Simulation summary

Mn3SrO4 (space group Cmmm, no. 65) by r2SCAN meta-GGA -> D_calc 4.815 g/cm3, ⟨dNN⟩ 2.035 Å, cell length a 5.595 Å, b 11.25 Å, c-axis length 3.466 Å, mean distance between the manganese site and the 4 closest atoms 1.974 Å
Sc2Sn3Se3Te3 (space group C2/m, no. 12) by r2SCAN meta-GGA -> D_calc 5.617 g/cm3, ⟨dNN⟩ 2.854 Å, cell length a 13.33 Å, b 5.986 Å, c-axis length 8.369 Å, angle between the a and c axes of the conventional cell 109.3 deg
VHf3S2Se6 (space group P3m1, no. 156) by r2SCAN+D3(BJ) -> D_calc 6.694 g/cm3, ⟨dNN⟩ 2.581 Å, cell length a 3.653 Å, c-axis length 24.13 Å, mean distance between the vanadium site and the 6 closest atoms 2.501 Å
BiSbS3 (space group Cc, no. 9) by GGA-PBEsol -> D_calc 5.894 g/cm3, ⟨dNN⟩ 2.558 Å, cell length a 9.988 Å, b 7.295 Å, c-axis length 6.977 Å, angle between the a and c axes of the conventional cell 108.8 deg
BiCrO3 (space group Pm-3m, no. 221) by r2SCAN meta-GGA (remark: not the ground state) -> D_calc 8.927 g/cm3, ⟨dNN⟩ 2.089 Å, cell length a 3.859 Å, mean distance between the chromium site and the 6 closest atoms 1.930 Å; vs experimental value: BiCrO3 (perovskite, C2/c): density = 8.715 g/cm³ (from unit-cell volume)
ordered AlP0.5As0.5 (space group R3m, no. 160) by HSE06 hybrid DFT -> D_calc 3.069 g/cm3, ⟨dNN⟩ 2.392 Å
Ti3Te (space group Pm-3n, no. 223), uniaxially strained by +1% along [001] by r2SCAN meta-GGA -> D_calc 6.447 g/cm3, ⟨dNN⟩ 2.662 Å, shortest Te–neighbor distance in the first coordination shell 2.892 Å, largest Te–ligand distance in the first coordination shell 2.915 Å, avg. transverse strain εT -0.255 %
Ti6Sc2N (space group Fm-3m, no. 225), uniaxially strained by -3% along [001] by r2SCAN meta-GGA -> D_calc 4.300 g/cm3, ⟨dNN⟩ 2.329 Å, shortest Ti–neighbor distance in the first coordination shell 2.107 Å, largest Ti–ligand distance in the first coordination shell 2.176 Å, avg. transverse strain εT 1.291 %
GaAuY (space group C2/m, no. 12) by r2SCAN meta-GGA -> D_calc 9.540 g/cm3, ⟨dNN⟩ 2.728 Å, cell length a 10.46 Å, b 4.455 Å, c-axis length 7.140 Å, angle between the a and c axes of the conventional cell 131.9 deg
YAl12 (space group Fm-3m) by r2SCAN meta-GGA -> D_calc 2.130 g/cm3, ⟨dNN⟩ 2.599 Å, cell length a 10.88 Å, mean distance between the aluminum site and the 5 closest atoms 2.581 Å
Ga4In3Sb6As (space group Cm, no. 8) by r2SCAN meta-GGA -> D_calc 5.560 g/cm3, ⟨dNN⟩ 2.655 Å, cell length a 19.25 Å, b 4.420 Å, c-axis length 10.82 Å, angle between the a and c axes of the conventional cell 112.0 deg
CdCu7O8 (space group P3m1) by r2SCAN meta-GGA -> D_calc 6.062 g/cm3, ⟨dNN⟩ 1.937 Å, cell length a 3.163 Å, c-axis length 21.66 Å, mean distance between the copper site and the 4 closest atoms 1.946 Å
Al5NiWTi (space group P2, no. 3) by r2SCAN meta-GGA -> D_calc 6.079 g/cm3, ⟨dNN⟩ 2.625 Å, cell length a 4.862 Å, b 5.301 Å, c-axis length 4.982 Å, angle between the a and c axes of the conventional cell 115.2 deg
dicobalt silicide (space group P6_3/mmc, no. 194) by r2SCAN meta-GGA -> D_calc 7.809 g/cm3, ⟨dNN⟩ 2.288 Å, cell length a 3.852 Å, c-axis length 4.831 Å, mean first-shell distance ⟨R⟩ for the Co site 2.475 Å; vs experimental value: Co2Si (C37, Pnma): density = 7.28 g/cm³
K3SF (space group Pm-3m) by HSE06 hybrid DFT -> D_calc 2.163 g/cm3, ⟨dNN⟩ 2.737 Å, cell length a 5.056 Å, mean distance between the potassium site and the 2 closest atoms 2.528 Å
SrFeRhAs2 (space group F222), F222 order by r2SCAN meta-GGA -> D_calc 6.907 g/cm3, ⟨dNN⟩ 2.510 Å, cell length a 5.653 Å, b 11.95 Å, c-axis length 16.92 Å
Ge2CdO2I2 (space group C2/m, no. 12) by r2SCAN+rVV10 -> D_calc 5.586 g/cm3, ⟨dNN⟩ 2.247 Å, cell length a 12.43 Å, b 3.829 Å, c-axis length 8.095 Å, angle between the a and c axes of the conventional cell 123.0 deg
VHf2Se3Te3 (space group P3m1, no. 156) by r2SCAN+rVV10 -> D_calc 7.154 g/cm3, ⟨dNN⟩ 2.710 Å, cell length a 3.768 Å, c-axis length 19.40 Å, mean distance between the vanadium site and the 6 closest atoms 2.658 Å
WVHf2C4 (space group C2/m, no. 12) by r2SCAN meta-GGA -> D_calc 12.12 g/cm3, ⟨dNN⟩ 2.187 Å, cell length a 10.45 Å, b 3.138 Å, c-axis length 5.432 Å, angle between the a and c axes of the conventional cell 100.0 deg
Sn2HfTe6 (space group C2/m, no. 12) by r2SCAN+D3(BJ) -> D_calc 6.766 g/cm3, ⟨dNN⟩ 2.900 Å, cell length a 15.04 Å, b 4.002 Å, c-axis length 9.904 Å, angle between the a and c axes of the conventional cell 103.5 deg
HfRh5 (space group Cmmm) by r2SCAN meta-GGA -> D_calc 13.10 g/cm3, ⟨dNN⟩ 2.706 Å, cell length a 3.866 Å, b 11.74 Å, c-axis length 3.870 Å, mean distance between the hafnium site and the 12 closest atoms 2.761 Å
Cd2Pt6Si (space group C2/m) by GGA-PBEsol -> D_calc 15.85 g/cm3, ⟨dNN⟩ 2.479 Å, cell length a 9.402 Å, b 5.519 Å, c-axis length 5.956 Å, angle between the a and c axes of the conventional cell 105.2 deg
IrFe5 (space group C2/m) by GGA-PBEsol -> D_calc 12.28 g/cm3, ⟨dNN⟩ 2.397 Å, cell length a 7.809 Å, b 3.476 Å, c-axis length 4.953 Å, angle between the a and c axes of the conventional cell 108.5 deg
Ga4NPAs2 (space group P-4m2, no. 115) by r2SCAN meta-GGA -> D_calc 5.218 g/cm3, ⟨dNN⟩ 2.270 Å, cell length a 3.780 Å, c-axis length 10.55 Å, mean first-shell distance ⟨R⟩ for the Ga site 2.284 Å
BaLiP (space group P63/mmc) by GGA-PBEsol -> D_calc 3.931 g/cm3, ⟨dNN⟩ 2.839 Å, cell length a 4.474 Å, c-axis length 8.538 Å, mean distance between the barium site and the 12 closest atoms 3.351 Å; vs experimental value: a = 4.5, c = 8.605 Å (diffraction cell quoted from ICSD 416890)
Ni4Fe3Si (space group I4/mmm, no. 139) by GGA-PBEsol -> D_calc 8.352 g/cm3, ⟨dNN⟩ 2.464 Å, cell length a 3.489 Å, c-axis length 14.05 Å, mean distance between the nickel site and the 14 closest atoms 2.617 Å
Zn4Ag4Cu (space group I4/mmm, no. 139) by r2SCAN meta-GGA -> D_calc 9.231 g/cm3, ⟨dNN⟩ 2.675 Å, cell length a 8.333 Å, c-axis length 3.920 Å, mean distance between the copper site and the 12 closest atoms 2.707 Å
CrCdInBr6 (space group P312, no. 149) by GGA-PBEsol -> D_calc 4.547 g/cm3, ⟨dNN⟩ 2.602 Å, cell length a 6.825 Å, c-axis length 6.868 Å, mean distance between the indium site and the 6 closest atoms 3.179 Å
AlCd2AgS4 (space group Ama2, no. 40) by HSE06 hybrid DFT -> D_calc 4.304 g/cm3, ⟨dNN⟩ 2.377 Å, cell length a 7.930 Å, b 8.020 Å, c-axis length 11.84 Å
WMo3TiC5 (space group Amm2) by r2SCAN meta-GGA -> D_calc 9.182 g/cm3, ⟨dNN⟩ 2.186 Å, cell length a 2.810 Å, b 2.933 Å, c-axis length 25.43 Å, mean distance between the titanium site and the 6 closest atoms 2.235 Å
Bi3InSTe5 (space group Cm, no. 8) by r2SCAN+rVV10 -> D_calc 6.913 g/cm3, ⟨dNN⟩ 2.855 Å, cell length a 21.12 Å, b 4.361 Å, c-axis length 7.374 Å, angle between the a and c axes of the conventional cell 92.79 deg
AuPF6 (space group C2/c) by GGA-PBEsol (remark: doubtful) -> D_calc 4.450 g/cm3, b 5.195 Å, c-axis length 10.27 Å